Task: estimate the PET-OMAD-S (machine-learned potential) result for Ba$_2$SrSeO$_6$ (Fm$\bar{3}$m, #225).
Answer: directionally averaged lattice thermal conductivity κ$_L$ at room temperature 2.726 W m-1 K-1 and orientation-averaged phonon thermal conductivity at room temperature for isotopically pure material 2.750 W m-1 K-1

Task: estimate the r²SCAN result for AgCd$_2$InS$_4$ (I$\bar{4}$2m, #121) (remark: doubtful).
Answer: directionally averaged lattice thermal conductivity κ$_L$ at room temperature 2.953 W m-1 K-1, κ$_L$ perpendicular to c at room temperature 2.873 W m-1 K-1 and orientation-averaged phonon thermal conductivity at room temperature for isotopically pure material 2.973 W m-1 K-1

Q: What does PET-OMAD-S+D3(BJ) (machine-learned potential) give for SrTe (P6$_3$/mmc, #194)?
A: The directionally averaged lattice thermal conductivity κ$_L$ at room temperature is 5.612 W m-1 K-1, the κ$_L$ perpendicular to c at room temperature is 4.703 W m-1 K-1, the c-axis component of the lattice thermal conductivity tensor at room temperature is 7.430 W m-1 K-1 and the orientation-averaged phonon thermal conductivity at room temperature for isotopically pure material is 5.719 W m-1 K-1.

Task: estimate the r²SCAN result for RbLi2BN2 (I4/mmm).
Answer: directionally averaged lattice thermal conductivity κ$_L$ at room temperature 3.165 W m-1 K-1, κ$_L$ perpendicular to c at room temperature 3.681 W m-1 K-1 and orientation-averaged phonon thermal conductivity at room temperature for isotopically pure material 3.192 W m-1 K-1

Q: What does GGA-PBEsol give for AlGaP2 (P-4m2) (2 + 2 superlattice)?
A: The directionally averaged lattice thermal conductivity κ$_L$ at room temperature is 40.26 W m-1 K-1, the κ$_L$ perpendicular to c at room temperature is 44.80 W m-1 K-1, the c-axis component of the lattice thermal conductivity tensor at room temperature is 31.18 W m-1 K-1 and the orientation-averaged phonon thermal conductivity at room temperature for isotopically pure material is 41.35 W m-1 K-1.

Q: What does r²SCAN give for K$_2$Na$_2$SeTe (P4mm, #99)?
A: The directionally averaged lattice thermal conductivity κ$_L$ at room temperature is 1.255 W m-1 K-1, the κ$_L$ perpendicular to c at room temperature is 1.443 W m-1 K-1, the c-axis component of the lattice thermal conductivity tensor at room temperature is 0.878 W m-1 K-1 and the orientation-averaged phonon thermal conductivity at room temperature for isotopically pure material is 1.260 W m-1 K-1.

Task: estimate the PET-OMat-S (machine-learned potential) result for zinc blende ZnSe (F$\bar{4}$3m, #216).
Answer: directionally averaged lattice thermal conductivity κ$_L$ at room temperature 15.58 W m-1 K-1 and orientation-averaged phonon thermal conductivity at room temperature for isotopically pure material 16.41 W m-1 K-1
As measured, it has a thermal conductivity of 0.19 W/(cm K) (298 K).

Task: estimate the PET-MAD-S 1.6 (machine-learned potential) result for LuSeF (Cmcm, #63).
Answer: directionally averaged lattice thermal conductivity κ$_L$ at room temperature 5.424 W m-1 K-1 and orientation-averaged phonon thermal conductivity at room temperature for isotopically pure material 5.479 W m-1 K-1

Task: estimate the PET-MAD-S 1.6 (machine-learned potential) result for cubic CdF$_2$.
Answer: directionally averaged lattice thermal conductivity κ$_L$ at room temperature 4.619 W m-1 K-1 and orientation-averaged phonon thermal conductivity at room temperature for isotopically pure material 4.635 W m-1 K-1
As measured, it has a thermal conductivity of 4.4 W/(m K) (300 K, steady-state longitudinal heat flow).

Task: estimate the PET-OMat-S (machine-learned potential) result for B$_2$AsP (P3m1, #156) (3 + 3 superlattice).
Answer: directionally averaged lattice thermal conductivity κ$_L$ at room temperature 249.6 W m-1 K-1, κ$_L$ perpendicular to c at room temperature 330.4 W m-1 K-1, c-axis component of the lattice thermal conductivity tensor at room temperature 87.94 W m-1 K-1 and orientation-averaged phonon thermal conductivity at room temperature for isotopically pure material 268.1 W m-1 K-1

Task: estimate the GGA-PBEsol result for LuSc$_3$GaN$_5$ (R3m, #160) (remark: doubtful).
Answer: directionally averaged lattice thermal conductivity κ$_L$ at room temperature 6.997 W m-1 K-1, κ$_L$ perpendicular to c at room temperature 8.498 W m-1 K-1, c-axis component of the lattice thermal conductivity tensor at room temperature 3.996 W m-1 K-1 and orientation-averaged phonon thermal conductivity at room temperature for isotopically pure material 7.017 W m-1 K-1

Q: What does r²SCAN give for ordered CdTe$_{0.25}$Se$_{0.75}$ (P$\bar{4}$3m, #215)?
A: The directionally averaged lattice thermal conductivity κ$_L$ at room temperature is 5.383 W m-1 K-1 and the orientation-averaged phonon thermal conductivity at room temperature for isotopically pure material is 5.471 W m-1 K-1.

Q: What does PET-OMAD-S (machine-learned potential) give for FeB$_2$ (Pnma, #62) (at 5 GPa)?
A: The directionally averaged lattice thermal conductivity κ$_L$ at room temperature is 49.80 W m-1 K-1 and the orientation-averaged phonon thermal conductivity at room temperature for isotopically pure material is 51.65 W m-1 K-1.

Task: estimate the r²SCAN result for ordered Mg$_{0.5}$Hg$_{0.5}$Te (P$\bar{4}$m2, #115) (remark: doubtful: two programs disagree under PBEsol).
Answer: directionally averaged lattice thermal conductivity κ$_L$ at room temperature 1.579 W m-1 K-1 and orientation-averaged phonon thermal conductivity at room temperature for isotopically pure material 1.595 W m-1 K-1

Q: What does GGA-PBEsol give for CuIn$_3$P$_2$Se$_2$ (P$\bar{4}$m2, #115) (remark: doubtful: differences from other cells or methods may come from unequal k-meshes, smearings or other settings)?
A: The directionally averaged lattice thermal conductivity κ$_L$ at room temperature is 12.35 W m-1 K-1, the κ$_L$ perpendicular to c at room temperature is 13.83 W m-1 K-1, the c-axis component of the lattice thermal conductivity tensor at room temperature is 9.387 W m-1 K-1 and the orientation-averaged phonon thermal conductivity at room temperature for isotopically pure material is 12.43 W m-1 K-1.

Task: estimate the PET-MAD-S 1.6 (machine-learned potential) result for ordered Mg$_{0.5}$Zn$_{0.5}$O (P3m1, #156) (1 + 1 superlattice).
Answer: directionally averaged lattice thermal conductivity κ$_L$ at room temperature 43.98 W m-1 K-1, κ$_L$ perpendicular to c at room temperature 48.67 W m-1 K-1, c-axis component of the lattice thermal conductivity tensor at room temperature 34.60 W m-1 K-1 and orientation-averaged phonon thermal conductivity at room temperature for isotopically pure material 48.17 W m-1 K-1

Task: estimate the PET-OMat-S+D3(BJ) (machine-learned potential) result for Ba$_3$GaN$_3$ (P6$_3$/m, #176).
Answer: directionally averaged lattice thermal conductivity κ$_L$ at room temperature 2.501 W m-1 K-1, κ$_L$ perpendicular to c at room temperature 1.978 W m-1 K-1, c-axis component of the lattice thermal conductivity tensor at room temperature 3.546 W m-1 K-1 and orientation-averaged phonon thermal conductivity at room temperature for isotopically pure material 2.506 W m-1 K-1

Q: What does PET-MAD-S 1.6 (machine-learned potential) give for Ga$_4$P$_3$N (P6$_3$mc, #186)?
A: The directionally averaged lattice thermal conductivity κ$_L$ at room temperature is 60.25 W m-1 K-1, the κ$_L$ perpendicular to c at room temperature is 57.15 W m-1 K-1, the c-axis component of the lattice thermal conductivity tensor at room temperature is 66.46 W m-1 K-1 and the orientation-averaged phonon thermal conductivity at room temperature for isotopically pure material is 62.95 W m-1 K-1.

Task: estimate the PET-OMat-S (machine-learned potential) result for 6H-SiC (+0.8% biaxial strain in the (0001) plane).
Answer: directionally averaged lattice thermal conductivity κ$_L$ at room temperature 278.0 W m-1 K-1, κ$_L$ perpendicular to c at room temperature 308.0 W m-1 K-1, c-axis component of the lattice thermal conductivity tensor at room temperature 218.2 W m-1 K-1 and orientation-averaged phonon thermal conductivity at room temperature for isotopically pure material 309.5 W m-1 K-1
Experiment gives unstrained SiC (6H, P63mc) a thermal conductivity of 4.9 W/(cm K) (300 K), a thermal conductivity of 490 W/(m K) (single crystal, in the basal plane, 300 K, high purity) and a thermal conductivity of 273 W/(m K) (single crystal, along c, 300 K, semi-insulating).

Q: What does r2SCAN+D3(BJ) give for 1T-HfSe$_2$?
A: The directionally averaged lattice thermal conductivity κ$_L$ at room temperature is 8.767 W m-1 K-1, the κ$_L$ perpendicular to c at room temperature is 12.08 W m-1 K-1, the c-axis component of the lattice thermal conductivity tensor at room temperature is 2.132 W m-1 K-1 and the orientation-averaged phonon thermal conductivity at room temperature for isotopically pure material is 8.866 W m-1 K-1.

Q: What does PET-OMat-S (machine-learned potential) give for α-cristobalite GeO$_2$ (P4$_1$2$_1$2, #92)?
A: The directionally averaged lattice thermal conductivity κ$_L$ at room temperature is 6.223 W m-1 K-1, the κ$_L$ perpendicular to c at room temperature is 5.439 W m-1 K-1, the c-axis component of the lattice thermal conductivity tensor at room temperature is 7.790 W m-1 K-1 and the orientation-averaged phonon thermal conductivity at room temperature for isotopically pure material is 6.277 W m-1 K-1.
Measurements on GeO2 (P42/mnm) find a thermal conductivity of 52.9 W/(m K) (film, 1100 nm, along c, 300 K, time-domain thermoreflectance).

Task: estimate the r²SCAN result for MgTe (Fm-3m) (+1.5% biaxial strain in the (111) plane).
Answer: directionally averaged lattice thermal conductivity κ$_L$ at room temperature 3.375 W m-1 K-1, κ$_L$ perpendicular to c at room temperature 3.233 W m-1 K-1, c-axis component of the lattice thermal conductivity tensor at room temperature 3.658 W m-1 K-1 and orientation-averaged phonon thermal conductivity at room temperature for isotopically pure material 3.416 W m-1 K-1

Q: What does PET-OMAD-S (machine-learned potential) give for LiNbO$_2$ (P6$_3$/mmc, #194)?
A: The directionally averaged lattice thermal conductivity κ$_L$ at room temperature is 15.55 W m-1 K-1, the κ$_L$ perpendicular to c at room temperature is 21.55 W m-1 K-1, the c-axis component of the lattice thermal conductivity tensor at room temperature is 3.559 W m-1 K-1 and the orientation-averaged phonon thermal conductivity at room temperature for isotopically pure material is 15.70 W m-1 K-1.

Task: estimate the r²SCAN result for TiSiO$_4$ (Cmmm, #65) (remark: doubtful).
Answer: directionally averaged lattice thermal conductivity κ$_L$ at room temperature 26.05 W m-1 K-1 and orientation-averaged phonon thermal conductivity at room temperature for isotopically pure material 26.28 W m-1 K-1